Calculated properties

rhombohedral SnPbI₆ (#146), two-dimensional structure, 2 layers
functional: rev-vdW-DF2
VBM depth below vacuum: 6.22 eV

trigonal ZnHgSSe(112̄0) slab (#156), 8.0 Å film
functional: DFT-PBEsol
VBM depth below vacuum: 5.66 eV

cubic gallium(III) phosphide(1 1 0) slab, 7.7 Å film
functional: DFT-PBE
VBM depth below vacuum: 5.42 eV
observed: ionisation energy = 6.01 eV ((110) face)

orthorhombic antimony triselenide (#62), two-dimensional structure, 1 layer
functional: r2SCAN+D4
VBM depth below vacuum: 5.34 eV
observed: Sb2Se3 (orthorhombic, Pbnm setting, Pnma): ionisation energy = 5.13 eV ((100) face, XPS valence band edge and secondary electron cut-off)

trigonal Al₂InNP₂(112̄0) slab (#156), 7.5 Å film
functional: DFT-PBE
VBM depth below vacuum: 5.30 eV

AgPS3 (C2/m), (110) surface, 11.3 Å film
functional: DFT-PBE
VBM depth below vacuum: 5.75 eV

monoclinic Al₄GeO₈(0 0 1) slab (#12), 22.7 Å film
functional: DFT-PBEsol
VBM depth below vacuum: 6.66 eV

tetragonal SnSiO₄(1 0 0) slab (#82), 13.1 Å film
functional: DFT-r2SCAN
VBM depth below vacuum: 8.32 eV

trigonal Ge₃SSeTe(112̄0) slab (#156), 5.9 Å film
functional: PBE0@PBE
VBM depth below vacuum: 5.31 eV

rhombohedral cadmium germanium phosphide(112̄0) slab (#160), 8.0 Å film
functional: DFT (LDA)
VBM depth below vacuum: 5.24 eV

rhombohedral AlBAs₂(112̄0) slab (#160), 5.5 Å film
functional: DFT-PBE
VBM depth below vacuum: 4.31 eV

monoclinic Ga₂TeSe (#8), two-dimensional structure, 2 layers
functional: DFT (LDA)
remark: doubtful
VBM depth below vacuum: 5.40 eV

rhombohedral Pb₂SeTe(112̄0) slab (#166), 8.8 Å film
functional: DFT-PBE
VBM depth below vacuum: 4.65 eV

monoclinic indium(III) oxide(1 0 0) slab (#12), 5.8 Å film
functional: DFT-r2SCAN
VBM depth below vacuum: 6.49 eV
observed: In2O3 (Ia-3): ionisation energy = 8.15 eV

monoclinic Bi₃SbSe₃Te₃ (#8), two-dimensional structure, 2 layers
functional: DFT-HSE06
remark: doubtful
VBM depth below vacuum: 5.49 eV

hafnia, thin film exposing the (100) face, about 12 Å thick, with S for the outermost O
functional: WC
VBM depth below vacuum: 6.56 eV

monoclinic aluminium niobate(0 0 1) slab, 18.5 Å film
functional: DFT-PBE
VBM depth below vacuum: 6.84 eV

YAP (yttrium orthoaluminate), (1 0 0) slab, 5.3 Å film
functional: DFT (LDA)
VBM depth below vacuum: 6.04 eV

wurtzite InAs (P63mc), (10-10) surface, 14.9 Å film
functional: RPBE
VBM depth below vacuum: 4.65 eV
observed: InAs (F-43m): ionisation energy = 5.31 eV (photothreshold)

YScInN3 (Imm2), (010) surface, 9.5 Å film
functional: HSEsol
VBM depth below vacuum: 4.57 eV

trigonal Na₃ClI₂(112̄0) slab (#164), 8.8 Å film
functional: BLYP
VBM depth below vacuum: 5.38 eV

WMoSe4 (Pmmn), sheet, 2 layers
functional: HSE06@PBE
VBM depth below vacuum: 5.27 eV

trigonal Al₂InAs₃(112̄0) slab (#156), 4.1 Å film
functional: DFT-PBEsol
VBM depth below vacuum: 5.49 eV

theta-aluminum oxide(1 0 0) slab, 11.6 Å film
functional: PBE0@PBE
VBM depth below vacuum: 8.70 eV